Computed values

1. Sc2AsPSe8 in C2, monoclinic: SevenNet-0+D3(BJ) (machine-learned potential) Hill shear modulus 10.56 GPa, polycrystalline Young's modulus (Hill) 28.29 GPa, Poisson's ratio (Voigt–Reuss–Hill average) 0.340, longitudinal wave velocity of the polycrystalline aggregate 3.020 km/s, transverse sound velocity vt of the polycrystalline aggregate 1.487 km/s, θD from elastic constants 172.4 K
2. Sn3AgSr in I4mm, tetragonal: DFT (PBEsol) (remark: without LO-TO splitting) highest optical phonon frequency at Γ 178 1/cm
3. ullmannite-type BiIrSe: hybrid DFT (HSE06) cell volume per atom 20.9 Å³/atom
4. NaLi3O2 in Pn-3m: PBEsol+D3(BJ) electron band mass 0.52 m0
5. YMg6Ca in P-6m2, hexagonal: DFT (PBEsol) formation energy -0.07 eV atom⁻¹
6. In2Ga2Sb3As in C2: hybrid DFT (HSE06) electron band mass 0.03 m0
7. PtTa2 in I4/mcm, tetragonal: optB86b-vdW cell volume per atom 17.6 Å³/atom
8. TaNaN2 in I-42d, tetragonal: GW (G0W0@r²SCAN) theoretical min. direct gap 3.950 eV
9. PdAl in P213, +2.25% shear strain between [110] and [001]: MEAM (force field) energy relative to the unstrained structure 0.838 meV/atom, shearing stress (τ) 0.880 GPa
10. PbCO2Cl in C2/m, monoclinic: TPSSh theoretical min. direct gap 4.045 eV
11. Sn2GeS2Se4 in P3m1, trigonal: r²SCAN+rVV10 formation energy -0.37 eV atom⁻¹
12. PbGe4SeTe4 in I4/mmm, tetragonal: DFT (r2SCAN) theoretical band gap 0.36 eV
13. Ba3SiO in Imma, orthorhombic, at 1.5 GPa: hybrid DFT (HSE06) theoretical band gap 0.33 eV; vs measured: Ba3SiO (orthorhombic inverse perovskite, Pnma) at ambient pressure: band gap = 0.62 eV (ceramic, 300 K, diffuse reflectance)
14. MgPt6Ga in P4/mmm: DFT (r2SCAN) room-temperature resistivity 23.0 μΩ-cm
15. Ta7Nb in P4/mmm, tetragonal: DFT (PBEsol) cell volume per atom 17.7 Å³/atom
16. ScSbS2 in P1, triclinic: DFT (r2SCAN) static k value 16.0
17. Al3Ga2P5 in I-4m2, tetragonal, on the lattice of Ga2Al3As5: DFT (r2SCAN) lowest optical phonon frequency at Γ (imaginary shown as negative) 81.92 1/cm
18. Al5PtNi4 in P4/mmm, tetragonal: DFT (PBEsol) elastic constant C33 220.4 GPa, elastic constant C44 116.4 GPa, Poisson's ratio (Voigt–Reuss–Hill average) 0.340
19. VSiSb in P4/nmm, on the lattice of NbSiSb: DFT (PBEsol) ρ0 × λ (∥ c) 56.78 10⁻¹⁶ Ω m²
20. InIr2Sc in Fm-3m, cubic: DFT (PBEsol) θD from elastic constants 297.4 K
21. Na2FrAsS4 in I-42m, tetragonal, +2.25% biaxial strain in the (100) plane: DFT (PBEsol) cell volume per atom 29.2 Å³/atom
22. TlBa2O3Br in P4/nmm, tetragonal: hybrid DFT (HSE06) theoretical min. direct gap 2.182 eV, harmonic mean of the directional hole effective masses 0.691 m0
23. GaCo2Y3 in P4/mmm, tetragonal: LDA (VWN) (remark: doubtful) net spin moment 0.12 Bohr magnetons per atom
24. Ca3NAs in P63/mmc: DFT (PBEsol) (remark: without LO-TO splitting) highest optical phonon frequency at Γ 627 1/cm